Calculated properties

Compound & Space group & Case & experimental value & Method & Computed band gap [eV] \\
\hline
TaNb$_4$N$_5$ & Amm2, orthorhombic & +2.25% biaxial strain in the (001) plane & - & DFT-r2SCAN & 0.00 \\
Mg2SSe & P-4m2 & +2% biaxial strain in the (001) plane & - & GW (G0W0@LDA) & 4.10 \\
ZnSnCSe & I2$_1$2$_1$2$_1$, orthorhombic & -0.75% uniaxial strain along [010] & - & PBEsol+U & 0.00 \\
InBAlN$_3$ & P2$_1$, monoclinic & - & - & DFT-PBE & 2.41 \\
3C-aluminium nitride & - & +1% biaxial strain in the (111) plane & unstrained AlN (zinc blende, F-43m): band gap 5.34 eV (indirect) & WC & 3.10 \\
InAlP$_2$ & P-4m2, tetragonal & +1.6% biaxial strain in the (001) plane & In0.5Al0.5P (zincblende random alloy, F-43m): smallest direct gap 2.6 eV (film, low-temperature optical absorption) & HSE06@PBE & 2.27 \\
ZnSnS2 & P-6m2 & - & - & r²SCAN+rVV10 & 0.58 \\
hafnium zirconate & Pc, monoclinic & +1% biaxial strain in the (001) plane & - & HSE06@PBE & 5.86 \\
Pt$_2$GeSi & P2$_1$/m, monoclinic & +1% biaxial strain in the (001) plane & - & DFT (LDA) & 0.00 \\
Hf$_4$ZrC$_2$N$_3$ & Imm2, orthorhombic & +0.5% biaxial strain in the (001) plane & - & TPSS & 0.00 \\
ZrNb & R-3m, rhombohedral & - & - & DFT (LDA) & 0.00 \\
Sc$_2$GaAlO$_6$ & P-6m2, hexagonal & at 8 GPa & - & DFT-HSE06 & 5.51 \\
CuBiSbCl & P3m1, trigonal & at 1 GPa & - & DFT (LDA) & 0.43 \\
Na$_3$AsSe$_4$ & I-43m, cubic & - & - & DFT-PBEsol & 0.38 \\
wurtzite CdTe & P63mc & started as Cmc21 & CdTe (wurtzite, P63mc): band gap 1.53 eV (nanostructure, micro-photoluminescence) & WC & 0.69 \\
BaSrTi2O6 & P4mm & - & Ba0.5Sr0.5TiO3 (alloy, Pm-3m): optical gap 3.05 eV (film, spin-coated at 5500 rpm on Si(100), annealed 850 C, reflectance Tauc plot) & B3LYP & 3.53 \\
alpha-Ga2O3 & R-3c & +2% biaxial strain in the (0001) plane, other dimensions held & unstrained Ga2O3 (α, corundum, R-3c): band gap 5.1 eV & HSE06@PBE & 3.88 \\
Co$_4$InTl & P-6m2, hexagonal & at 4 GPa & - & DFT-PBE & 0.00 \\
Ga4Se3S & P3m1 & -2% biaxial strain in the (0001) plane & - & HSE06@PBE & 1.96 \\
TaNbP$_2$ & Pmc2$_1$, orthorhombic & - & - & revPBE & 0.00 \\
Ga$_7$AlP$_8$ & P-4m2, tetragonal & +2.4% biaxial strain in the (001) plane & - & DFT-PBEsol & 1.07 \\
yttrium monoaluminate & R-3c, rhombohedral & - & - & AM05 & 5.06 \\
TiSTe & P3m1, trigonal & - & - & DFT (LDA) & 0.00 \\
In$_2$GaP$_2$As & Imm2, orthorhombic & - & - & DFT-PBE & 0.42 \\
příbramite (CuSbSe2) & Pnma & +2.4% biaxial strain in the (010) plane, other dimensions held & unstrained CuSbSe2 (Pnma): band gap 1.09 eV (approximate value) & PBEsol0 & 1.78 \\
Ge$_3$SnO$_8$ & P2/m, monoclinic & - & - & DFT-r2SCAN & 2.01 \\
fluorite lead difluoride & - & at 2.5 GPa & PbF2 (cubic, Fm-3m) at ambient pressure: band gap 5.0 eV & PBEsol+SOC & 4.15 \\
Al$_5$BSb$_6$ & P3m1, trigonal & - & - & DFT (LDA) & 0.00 \\
GaAl$_3$B$_2$As$_6$ & Cm, monoclinic & - & - & HSEsol & 0.99 \\
Bi$_2$FeAlO$_6$ & R3, rhombohedral & +1.5% biaxial strain in the (0001) plane & - & WC & 0.99 \\
hafnium titanate & Pc, monoclinic & -1.5% uniaxial strain along [001] & HfTiO4 (orthorhombic, Pbcn): optical gap 3.42 eV (film, as deposited, indirect allowed transition, XPS Hf:Ti 0.48:0.52, optical absorption) & LAK & 3.83 \\
eta2-AlCu & C2/m, monoclinic & - & band gap 0 eV (metallic, no gap) & DFT-r2SCAN & 0.00 \\